monoclinic zirconium gallium sulfide (Zr₂GaS₄) [P2/m, No. 10] by DFT (r2SCAN) => calculated band gap 0.00 eV
Lu2ZnSb [Amm2] by rSCAN => calculated band gap 0.00 eV
orthorhombic PbSi₇C₂Ge₆ [Imm2, No. 44], +1.6% uniaxial strain along [001], other dimensions held by r2SCAN+rVV10 => calculated band gap 0.00 eV
tetragonal Nb₃Ti₄Mo intermetallic [P4/mmm, No. 123] by hybrid DFT (HSE06) => calculated band gap 0.00 eV
monoclinic strontium disulfide (SrS₂) [C2/c, No. 15] by B3PW91 => calculated band gap 2.93 eV [measured: SrS2 (C2/c): band gap 2.47 eV (nanostructure, diffuse reflectance)]
La3Zn2Sn [P4/mmm], on the lattice of La3Zn2Al by HSE03 => calculated band gap 0.00 eV
trigonal TlSrO₆I [P312, No. 149] by r2SCAN+D3(BJ)-ATM => calculated band gap 2.23 eV
cubic potassium palladium hydride (K₂PdH₆) [Fm3̄m, No. 225] by hybrid DFT (HSE06) => calculated band gap 4.40 eV